{"compound": "TiAlAs", "space_group": "Fdd2", "system": "+3.6% biaxial strain in the (001) plane", "method": "r²SCAN", "first-shell Ti bond distance (max.) [angstrom]": 2.978, "εzz (z normal to the (001) plane) [%]": -0.963}
{"compound": "ZrSnGe4Si2O16", "space_group": "Cm", "system": "-2.4% uniaxial strain along [001], other dimensions held", "method": "GGA-PBEsol", "mh* (harmonic average over directions) [m0]": 1.428, "total energy per atom referenced to zero strain [meV per atom]": 8.489, "uniaxial stress (tension positive) [GPa]": -11.23}
{"compound": "orthorhombic SrTiO3", "space_group": "Amm2", "system": "-1.5% uniaxial strain along [001]", "method": "rigid-ion Morse (force field)", "remark": "doubtful", "total energy per atom referenced to zero strain [meV per atom]": 2.248, "uniaxial stress (tension positive) [GPa]": -4.001}
{"compound": "PbO", "system": "2D sheet", "method": "DFT-LDA", "remark": "doubtful", "VBM depth below vacuum [eV]": 4.71}
{"compound": "YZrCl2", "system": "sheet, +1.2% biaxial strain in its plane", "method": "PET-MAD-S 1.6 (machine-learned potential)", "remark": "without LO-TO splitting", "ω_max(Γ) [cm⁻¹]": 295}
{"compound": "Mo5B2Si T2 phase", "measured": "volume = 12.47 Å³/atom (diffraction)", "method": "PET-OMat-S (machine-learned potential)", "average volume per atom [Å3/atom]": 12.7}
{"compound": "orthorhombic Ag3Pt3Si2", "space_group": "Pmmm", "method": "MACE-MPA-0 (machine-learned potential)", "average volume per atom [Å3/atom]": 15.8}
{"compound": "SrSnZr2O6", "space_group": "Pmm2", "method": "HSE06@PBE", "calculated Eg (direct) [eV]": 4.227}